Simulation summary

Calculations on a (110)-oriented caesium hexafluorosilicate surface (Fm-3m, no. 225) (d_slab = 9.4 Å) with r2SCAN+rVV10 yield a surface energy of 0.3 J/m².
With PBE, we obtain for the (11-20) surface of CoAl (R-3m) (6.8 Å film) a net magnetic moment of 0.4 μB per atom.
Calculations on HfSiO4 (I41/amd) with PBE yield a lattice constant a of 6.646 Å, a lattice constant c of 6.014 Å, a density of 6.766 g/cm³, a mean distance to the nearest neighbour of 1.722 Å and a shortest distance between two atoms of 1.638 Å. In the lab, HfSiO4 (I41/amd) shows a = 6.571, c = 5.972 Å (zircon-type tetragonal, ceramic, 300 K, X-ray diffraction) and a density of 7 g/cm³ (hafnon, zircon type).
With r2SCAN, we obtain for InGa3PBiSb2 (Cm, no. 8) (remark: doubtful: it includes the strain energy of another functional's geometry) a formation energy of -0.2 eV per atom.
Calculations on Al2PSb (Pmm2, no. 25) with PBEsol yield a density of 3.502 g/cm³, a mean distance to the nearest neighbour of 2.461 Å, a lattice constant a of 4.108 Å, a lattice constant b of 12.45 Å, a lattice constant c of 5.749 Å and a mean distance from P to its 4 nearest neighbours of 2.416 Å.
Calculations on an atomically thin sheet of PbSnO2 (P4mm, no. 99) (2 layers thick) with LDA (remark: doubtful) yield an electron affinity of 4.3 eV.
With LDA, we obtain for the (001) surface of FeB (Cmcm) (8.9 Å film) (remark: doubtful: it includes the strain energy of another functional's geometry) a surface energy of 3.7 J/m².
Calculations on an atomically thin sheet of W2MoReSe4S4 with PBEsol yield a net magnetic moment of 0.1 μB per atom.
With PBEsol, we obtain for a (11-20)-oriented TiMoN2 surface (P-6m2, no. 187) (d_slab = 8.5 Å) a surface energy of 2.9 J/m².
With PBE, we obtain for a (001) slab of zirconium orthogermanate (thickness: approx. 11 Å) a lattice constant a of 4.913 Å, a lattice constant b of 4.913 Å, a mean distance to the nearest neighbour of 1.857 Å and a height between the outermost atoms of 9.825 Å.
Calculations on a (001) slab of MgZnO2 (~11 Å thick, outermost Zn replaced by Mn) with PBEsol yield a work function of 2.4 eV.
With PET-MAD-S 1.6 (machine-learned potential), we obtain for Sc2InAlN4 (C2/m, no. 12) (remark: without LO-TO splitting) a highest zone-center phonon frequency of 689 cm⁻¹.